barium tantalum molybdenum oxide (Ba2TaMoO6) (P4/mmm); DFT-HSE06; calculated smallest direct gap 2.29 eV; mass density 7.85 g/cm³
LiSrSb (Pnma); DFT-HSE06; calculated smallest direct gap 1.16 eV
radium copper scandium selenide (RaCuScSe3) (Cmcm); DFT-HSE06; calculated smallest direct gap 1.78 eV; mass density 6.32 g/cm³; decomposition energy ΔE_d (compound minus competing phases) -58 meV per atom
Ag4BaTeSe2 (Cmcm); DFT-HSE06; calculated smallest direct gap 0.70 eV
lutetium gallium oxide (LuGaO3) (R-3); DFT-HSE06; calculated smallest direct gap 5.78 eV
LaOS (Cmce); DFT-r2SCAN; calculated smallest direct gap 2.36 eV
AgBS2 (I-42d); HSEsol; calculated smallest direct gap 2.94 eV; mass density 4.85 g/cm³; decomposition energy ΔE_d (compound minus competing phases) -11 meV per atom
Cs-Na-Bi compound CsNa2Bi (Fm-3m); DFT-HSE06; calculated smallest direct gap 0.64 eV
Li2CrF4 (C2/m); r2SCAN+U; calculated smallest direct gap 3.22 eV
ScAgB4S8 (C2); DFT-r2SCAN; calculated smallest direct gap 1.73 eV
In2Te3 (indium sesquitelluride) (P2_1/c); DFT-HSE06; calculated smallest direct gap 1.54 eV; vs experiment: In2Te3 (F-43m): smallest direct gap = 1.14 eV (298 K)
Rb-Sn compound Rb4Sn9 (I4mm); DFT-PBE; calculated smallest direct gap 1.33 eV
potassium zinc titanium oxide (K2ZnTiO4) (I-4); r2SCANh; calculated smallest direct gap 5.52 eV; mass density 3.35 g/cm³; decomposition energy ΔE_d (compound minus competing phases) 17 meV per atom
K2PdBr4 (dipotassium tetrabromopalladate) (P4/mmm); HSEsol; calculated smallest direct gap 2.64 eV; mass density 3.58 g/cm³; decomposition energy ΔE_d (compound minus competing phases) -40 meV per atom; vs experiment: optical gap = 1.82 eV (single crystal, 8 K, optical absorption), density = 3.559 g/cm³
HfS2 (hafnium(IV) sulfide) (P6_3/mmc); HSE06+D3; calculated smallest direct gap 1.63 eV; mass density 6.34 g/cm³; decomposition energy ΔE_d (compound minus competing phases) 239 meV per atom; vs experiment: HfS2 (P-3m1): density = 6.18 g/cm³ (pycnometry)
ZrBa2GeO6 (R-3m); DFT-HSE06; calculated smallest direct gap 5.05 eV